When ordered Cd0.6Hg0.4S0.2Te0.8 [Imm2] is calculated with PBEsol, the volume per atom is 32.2 Å³ per atom.
We ran PBEsol on silver indium sulfide [P3m1] and found that its volume per atom is 21.0 Å³ per atom. As measured, AgInS2 (R-3m) has a volume of 19.76 Å³/atom (diffraction).
When AuSnBi [F-43m] is calculated with PBEsol, the volume per atom is 26.5 Å³ per atom.
We ran rVV10 on Ge4F4I3Br [Cm] and found that its volume per atom is 24.9 Å³ per atom.
We ran r²SCAN-L on Ba2TiPtO6 [Fm-3m] and found that its volume per atom is 13.0 Å³ per atom.
When Ta2MoIr [Fm-3m] is calculated with PBEsol, the volume per atom is 16.0 Å³ per atom.
When Mg3BN3 [P63/m] (at 12 GPa) is calculated with r²SCAN+D3(BJ), the volume per atom is 9.2 Å³ per atom. When Mg3BN3 (P63/mmc) at ambient pressure is measured, the volume is 12.46 Å³/atom (diffraction).
When FrK2F3 [P-3m1] is calculated with LAK, the volume per atom is 21.7 Å³ per atom.
We ran MACE-MPA-0 (machine-learned potential) on Au3Cu5 [Cmmm] (+2.4% biaxial strain in the (001) plane) and found that its volume per atom is 14.6 Å³ per atom.
When HfPt2S4Se2 [P-3m1] is calculated with rev-vdW-DF2, the volume per atom is 20.9 Å³ per atom.
When Rh4NiPtAl6 [I4/mmm] is calculated with HSE03, the volume per atom is 13.1 Å³ per atom.
We ran PBEsol on ordered In0.25Al0.75N [Amm2] and found that its volume per atom is 11.6 Å³ per atom.
We ran r²SCAN on HfSnGe2O8 [Cmmm] and found that its volume per atom is 10.8 Å³ per atom.
We ran PET-OMat-S (machine-learned potential) on Ca3Sn [Pm-3m] and found that its volume per atom is 31.8 Å³ per atom.
We ran PBEsol on HfInSe2 [R-3m] and found that its volume per atom is 26.2 Å³ per atom.
When monoclinic WO3 [P21/c] is calculated with HISS+SOC, the volume per atom is 13.5 Å³ per atom. In the lab, it shows a volume of 13.24 Å³/atom (diffraction).
When Ti6NbMoGe4 [C2/m] is calculated with HSE06, the volume per atom is 15.6 Å³ per atom.
When ordered In0.75Al0.25As [Pmm2] is calculated with r²SCAN+SOC, the volume per atom is 26.9 Å³ per atom.
We ran rVV10 on ordered GeS0.5SeTe0.5 [P3m1] and found that its volume per atom is 24.3 Å³ per atom.
We ran TM on trigonal barium disilicide [P-3m1] (under 0.5 GPa) and found that its volume per atom is 24.2 Å³ per atom. Experiment gives BaSi2 (P-3m1) at ambient pressure a volume of 25.20 Å³/atom (diffraction).
When Ba2NH [P-3m1] is calculated with MACE-MPA-0 (machine-learned potential), the volume per atom is 24.4 Å³ per atom. Measurements on Ba2NH (R-3m) find a volume of 23.97 Å³/atom (293 K, diffraction).
When ordered CdS0.6Te0.4 [Imm2] is calculated with BEEF-vdW, the volume per atom is 30.5 Å³ per atom.
When Au2HgGeTe4 [I-42m] is calculated with LDA, the volume per atom is 30.0 Å³ per atom.
When carbon dioxide [P42/mnm] is calculated with PBEsol+D3, the volume per atom is 14.2 Å³ per atom. As measured, CO2 (Pa-3) has a volume of 14.82 Å³/atom (150 K, diffraction).
We ran PBEsol on Ga5P4As [I-4] and found that its volume per atom is 20.6 Å³ per atom.
When CdAu5Ag2 [Immm] is calculated with HSE12s, the volume per atom is 17.9 Å³ per atom.
We ran r²SCAN-L on ordered Sr0.5Ca0.5O2 [C2] ((001) biaxial strain, ε = -1.5%) and found that its volume per atom is 13.7 Å³ per atom.
When Pt2CuAl [Cmmm] is calculated with SCAN, the volume per atom is 13.4 Å³ per atom.
We ran vdW-DF2 on InPbTe [R-3m] and found that its volume per atom is 44.1 Å³ per atom.
We ran AM05 on LiLaOS [P4/nmm] and found that its volume per atom is 17.2 Å³ per atom.
We ran MS-PBEl on CdAlBiS [R3m] and found that its volume per atom is 29.3 Å³ per atom.
We ran SevenNet-0 (machine-learned potential) on germanium ditelluride [P41212] and found that its volume per atom is 33.6 Å³ per atom.